DFT results

Al7Fe5Er [Imm2, orthorhombic] was studied in r2SCAN (remark: 4f moments left out), where its largest local moment equals 2.67 μB, its magnetization equals 0.65 T, its magnitude of the spin polarization at the Fermi level equals 22 % and its energy gain of the FM state over the most stable alternative spin configuration equals 15 meV per magnetic atom. In the lab, Al7Fe5Er (alloy, I4/mmm) shows a saturation moment per atom of 0.1 μB (2 K, magnetization). CaBa2P2 [Ibam, orthorhombic] was studied in r²SCAN+rVV10, where its hydrogenic acceptor level depth E_A − E_V equals 18.0 meV, its acceptor Bohr radius equals 18.6 Å, its ionisation energy of a hydrogen-like donor equals 14.1 meV, its orbit radius of a donor electron in the hydrogenic model equals 24.2 Å and its static dielectric constant for point-charge screening equals 21.6.